Computed values

According to r2SCAN, monoclinic Cr2TiVN4 (Cm) (remark: doubtful) has a volume per atom of 9.1 Å³ per atom.

According to HSE06, tetragonal BeCd3Te4 (I-42m) (shear strain of +2.25% between the [100] and [001] directions) has a mean nearest-neighbor separation of 2.601 angstrom, a minimum first-shell coordination distance d_min of Cd of 2.820 angstrom and a first-shell Cd bond distance (max.) of 2.862 angstrom.

According to HSE06, KBaBi (F-43m) has a calculated minimum direct band gap of 1.730 eV, a G_VRH of 9.53 GPa, a Hill-averaged Young's modulus of 24.37 GPa, a stiffness matrix element C11 of 33.82 GPa, a stiffness matrix element C12 of 10.68 GPa and a stiffness matrix element C44 of 8.36 GPa.

According to r2SCAN+D3(BJ), monoclinic InPS (C2/m) has an average P-site bond length (3 nearest neighbors) of 2.396 angstrom.

At the SevenNet-l3i5+D3(BJ) (machine-learned potential) level, Hf2TeSeH2Br2 (Pm) shows a formation energy of -1.18 eV per atom.

As measured, Se (hexagonal, P3121) has a bulk modulus of 9.1 GPa (298 K). At the MACE-MPA-0 (machine-learned potential) level, cubic Se (Pm-3m) shows a bulk modulus K of 68 GPa.

According to PBEsol, rhombohedral SrCaIrRh3 (R3m) (ε_biax = +2% in the (11-20) plane) has a N(E) within ~0.2 eV of EF of 1.113 states/eV per atom, a strain energy per atom of 10.15 meV/atom and a mean in-plane normal stress in the tension-positive convention of 4.283 GPa.

As measured, TaNi3 (Pmmn) has a volume of 12.34 Å³/atom (diffraction). According to EAM (force field), orthorhombic TaNi3 (Pmmn) has a volume per atom of 11.9 Å³ per atom.

According to PBEsol+DMFT, orthorhombic Ni3O4 (Cmmm) (ε_biax = +1.5% in the (001) plane) has a calculated band gap of 0.28 eV.

According to rMGGAC, layered perovskite Sr2MoO4 (I4/mmm) (+2% uniaxial strain along [001]) has a N(E) within ~0.2 eV of EF of 0.301 states/eV per atom.

According to PET-OMat-S (machine-learned potential), tetragonal UCd (P4/mmm) (remark: without LO-TO splitting) has a maximum zone-center phonon frequency (no LO-TO splitting) of 133 cm⁻¹.

According to PET-OMAD-S (machine-learned potential), monoclinic HfZrMo4O16 (C2/m) ([100] axis strained uniaxially by +3%) has a volume per atom of 16.8 Å³ per atom.

According to OFR2, rhombohedral Mg2IrZnO6 (R3) (shear strain of +4.5% between the [11-20] and [0001] directions) has a N(E) within ~0.2 eV of EF of 0.703 states/eV per atom.

At the rSCAN level, MnCu2Ga (Fm-3m) (started as Fm-3m) shows a N(E) within ~0.2 eV of EF of 0.301 states/eV per atom, a mean carrier speed at the Fermi energy of 8.413 10⁵ m/s, a spin polarization near the Fermi level of -9.94 % and a maximum atom-resolved spin moment of 3.843 Bohr magnetons.

According to rev-vdW-DF2, BiSeCl (P21/m) has a calculated minimum direct band gap of 1.514 eV.

According to HSE06, MgCd4O5 (I4/m) (+2% uniaxial strain along [100], other dimensions held) has a mean nearest-neighbor separation of 2.242 angstrom, a minimum first-shell coordination distance d_min of Mg of 2.164 angstrom and a first-shell Mg bond distance (max.) of 2.318 angstrom.